| formula | symmetry | system | method | result | measured |
|---|---|---|---|---|---|
| beryllium zinc lead telluride BeZnPbTe3 | Cc | lattice fixed to that of BeZnCdTe3 | DD-RSH-CAM+SOC | calculated band gap 0.79 eV | - |
| intermetallic HfRu4Pt | F-43m | - | DFT-r2SCAN | volume 15.4 Å³/atom | - |
| intermetallic Mo2Ag2Cu | I4mm | - | DFT-PBEsol | energy of formation 0.37 eV/atom | - |
| B4N3P | Cm | -1.5% biaxial strain in the (001) plane | GFN1-xTB (tight binding) | volume 7.2 Å³/atom | - |
| Co2P2O7 | C2/m | - | DFT-HSE06 | energy of formation -2.12 eV/atom | - |
| intermetallic NbPt2 | Cmcm | - | SevenNet-0 (machine-learned potential) | lowest optical phonon at the zone centre (negative if imaginary) 25.33 cm⁻¹ | - |
| SrB2O4 | Cccm | - | DFT-r2SCAN | hole mass (harmonic mean over directions) 2.208 m_e | - |
| ScMgAlO4 | R3m | - | PET-OMAD-S (machine-learned potential) | mean lattice thermal conductivity at 300 K 15.41 W/(m K); lattice thermal conductivity across the c axis at 300 K 17.90 W/(m K); lattice thermal conductivity along the c axis at 300 K 10.44 W/(m K); mean lattice thermal conductivity at 300 K with a single isotope of each element 15.50 W/(m K) | ScMgAlO4 (R-3m): thermal conductivity 4.2 W/(m K) (295 K, laser flash) |